Calculated properties

Calculations on cubic MgZrNi4 (F-43m) with r²SCAN yield an atomic volume of 13.1 Å^3/atom. With r²SCAN, we obtain for monoclinic TlVO2F2 (P2_1/m) an atomic volume of 16.1 Å^3/atom. With r2SCAN+U+rVV10, we obtain for trigonal RbGeVI6 (P312) an atomic volume of 41.8 Å^3/atom. With r²SCAN, we obtain for hexagonal NaMg4Os2H13 (P6_3/mmc) an atomic volume of 9.2 Å^3/atom. With r2SCAN+rVV10, we obtain for monoclinic In3SiF7 (Cm) an atomic volume of 16.6 Å^3/atom. With r2SCAN+rVV10, we obtain for C8H12O4 (P-1) an atomic volume of 7.8 Å^3/atom. Experiment gives it a volume of 8.83 Å³/atom (296 K, diffraction). With r²SCAN, we obtain for orthorhombic Ni14PtSn (Amm2) an atomic volume of 11.5 Å^3/atom. With r²SCAN, we obtain for orthorhombic CsBaZnF6 (Imma) an atomic volume of 18.8 Å^3/atom. With r²SCAN, we obtain for Ba20Ta8O39 (C2) an atomic volume of 16.9 Å^3/atom. Calculations on Y2RuGa8 (P4/mmm) with r²SCAN yield an atomic volume of 18.4 Å^3/atom. Calculations on tetragonal Fe4Zn3 (I4/mmm) with r²SCAN yield an atomic volume of 12.6 Å^3/atom. With r²SCAN, we obtain for monoclinic Ba2In3Sn (Cm) an atomic volume of 33.3 Å^3/atom. With r²SCAN, we obtain for orthorhombic Y2IrAgGa4 (Amm2) an atomic volume of 18.6 Å^3/atom. With r2SCAN+rVV10, we obtain for tetragonal Cs5AsP4Se12 (P4_2/m) an atomic volume of 32.8 Å^3/atom. In experiments on it, the volume is 32.66 Å³/atom (100 K, diffraction). With r²SCAN, we obtain for monoclinic Ti2Cr4C3As3 (C2/c) an atomic volume of 12.2 Å^3/atom. Calculations on tetragonal EuFeOSe (P4/nmm) with r²SCAN yield an atomic volume of 17.8 Å^3/atom. With r²SCAN, we obtain for hexagonal Zr2Mn3Sn (P6_3/mmc) an atomic volume of 18.4 Å^3/atom. Calculations on orthorhombic CaPtGe (Imm2) with r²SCAN yield an atomic volume of 19.8 Å^3/atom. As measured, CaPtGe (Pnma) has a volume of 19.59 Å³/atom (diffraction). Calculations on CrMnFeAl (R3m) with r²SCAN yield an atomic volume of 12.9 Å^3/atom. Calculations on orthorhombic RaMnF5 (P2_12_12_1) with r2SCAN+U yield an atomic volume of 15.0 Å^3/atom. Calculations on tetragonal Ca3In2 (P4_2/mnm) with r²SCAN yield an atomic volume of 31.2 Å^3/atom. Calculations on orthorhombic Sc2NbGa3 (Cmmm) with r²SCAN yield an atomic volume of 17.6 Å^3/atom. Calculations on tetragonal LaCuAlSi2 (I-4m2) with r²SCAN yield an atomic volume of 18.1 Å^3/atom. Calculations on orthorhombic TlCuZrTeS2 (Cmcm) with r2SCAN+rVV10 yield an atomic volume of 24.9 Å^3/atom.